DFT results

Q: What does DFT (LDA) give for 21R-silicon carbide (+3.6% biaxial strain in the (0001) plane)?
A: The theoretical band gap is 1.64 eV.
Experimentally, unstrained SiC (21R, R3m) has a band gap of 2.86 eV (exciton energy gap, at 4.2 or 6 K).

Task: estimate the DFT-PBEsol result for Al6Ru4EuBa in P6/mmm.
Answer: ρ 6.548 g/cm³, average nearest-neighbor distance 2.665 angstrom, a-axis lattice constant 5.640 angstrom, c 7.875 angstrom and ⟨d_NN⟩ (Ba site, 18-fold coordination) 3.385 angstrom

Q: What does GLLB-SC give for cubic magnesium hexafluorozirconate (at 10 GPa)?
A: The theoretical minimum direct energy gap is 11.74 eV.

Task: estimate the DFT-PBE result for HZO in I4_1/a (+1% biaxial strain in the (001) plane).
Answer: strain energy E_s 3.583 meV per atom and half-trace of the in-plane stress tensor (compression negative) 5.228 GPa

Task: estimate the DFT (LDA) result for In4TeSeS2 in P3m1 (P3m1 order with 25% unlike pairs) (remark: doubtful: the gap is so narrow that the bands may be crossed or inverted).
Answer: theoretical band gap 0.04 eV

Task: estimate the DFT (r2SCAN) result for SbNbSe4 in Cmmm (remark: doubtful: it includes the strain energy of another functional's geometry).
Answer: E_form -0.39 eV per atom

Q: What does DFT-PBEsol give for Ti3HfSi4 in Pm (Pm order with 30% unlike pairs) (remark: doubtful: it includes the strain energy of another functional's geometry)?
A: The total-energy difference E − E(ordered P21/m) is -4.244 meV per atom.

Q: What does PET-OMat-S (machine-learned potential) give for Zn2Hf in Fd-3m (on the lattice of HfCo2)?
A: The longitudinal acoustic velocity (polycrystalline average) is 5.726 km s⁻¹, the v_t (polycrystal) is 3.032 km s⁻¹ and the Debye temperature derived from elastic moduli is 424.2 K.
In the lab, unstrained Zn2Hf (cubic Laves, MgCu2 type, Fd-3m) shows a Debye temperature of 289 K (calorimetric, low-temperature heat capacity).

Q: What does DFT-PBEsol give for Cu3Co in R-3m?
A: The net magnetization is 0.38 μ_B/atom.

Q: What does PET-OMat-S (machine-learned potential) give for Cu3Ba2LuO6 in P4/mmm (+1% biaxial strain in the (110) plane)?
A: The strain energy E_s is 1.593 meV per atom and the half-trace of the in-plane stress tensor (compression negative) is 1.673 GPa.

Task: estimate the DFT-PBEsol result for hexagonal-diamond germanium in P6_3/mmc.
Answer: average volume per atom 22.8 A^3/atom
Experimentally, Ge (Fd-3m) has a volume of 22.64 Å³/atom (298 K, diffraction).

Task: estimate the PBE+U result for BiZn2La4Eu in I4/mcm.
Answer: maximum local spin moment 6.760 Bohr magnetons

Task: estimate the RPBE+U result for delafossite copper tantalum nitride in R-3m (+1.6% biaxial strain in the (10-10) plane, other dimensions held) (remark: doubtful).
Answer: conduction-band effective mass 0.43 m_0

Q: What does DFT (r2SCAN) give for BiSbO2Te2 in Cmmm (at 4.5 GPa)?
A: The theoretical band gap is 0.00 eV.

Q: What does DFT-PBEsol give for PdPtCoFe9 in Pm (-1.6% uniaxial strain along [001])?
A: The distance from Pd to its farthest first-shell neighbor is 2.968 angstrom and the avg. transverse strain ε_T is 0.658 %.

Q: What does DFT (r2SCAN) give for a sheet of Cr2I2ClBr3?
A: The a-axis lattice constant is 6.610 angstrom, the b-axis length is 11.17 angstrom, the average nearest-neighbor distance is 2.513 angstrom, the thickness between the outermost atoms is 3.116 angstrom, the shortest Cl–neighbor distance in the first coordination shell is 2.375 angstrom and the distance from Cl to its farthest first-shell neighbor is 2.375 angstrom.

Task: estimate the PBE+U result for NiFeKF5 in Imma.
Answer: maximum local spin moment 3.780 Bohr magnetons

Q: What does DFT-PBEsol give for V4Si3Ge in Pmmm (remark: doubtful: it includes the strain energy of another functional's geometry)?
A: The E_form is -0.32 eV per atom.

Q: What does DFT-PBEsol give for Zn2STe in R3m (+1.6% biaxial strain in the (0001) plane) (remark: without LO-TO splitting)?
A: The ω_max(Γ) is 295 cm⁻¹.

Q: What does DFT-PBEsol give for Mg2Zn2S3Se in P3m1 (+0.8% biaxial strain in the (10-10) plane)?
A: The conduction-band effective mass is 0.19 m_0.

Q: What does DFT (r2SCAN) give for NbNaSe3 in R3c?
A: The average volume per atom is 25.0 A^3/atom.

Task: estimate the PET-MAD-S 1.6 (machine-learned potential) result for CSi2 in P-3m1.
Answer: Hill shear modulus 71.85 GPa, Young's modulus E in the Hill approximation 182.6 GPa, elastic tensor component C11 210.6 GPa, elastic tensor component C12 37.69 GPa, elastic tensor component C13 110.8 GPa and elastic tensor component C33 335.5 GPa

Q: What does GFN1-xTB (tight binding) give for rock-salt indium nitride?
A: The Hill shear modulus is 72.02 GPa, the Young's modulus E in the Hill approximation is 181.1 GPa, the elastic tensor component C11 is 287.8 GPa, the elastic tensor component C12 is 42.33 GPa, the elastic tensor component C44 is 49.64 GPa and the ν_VRH is 0.257.

Q: What does DFT-PBE give for iron palladium in Pm-3m (remark: not the ground state)?
A: The a-axis lattice constant is 3.049 angstrom, the ρ is 9.510 g/cm³ and the average nearest-neighbor distance is 2.640 angstrom.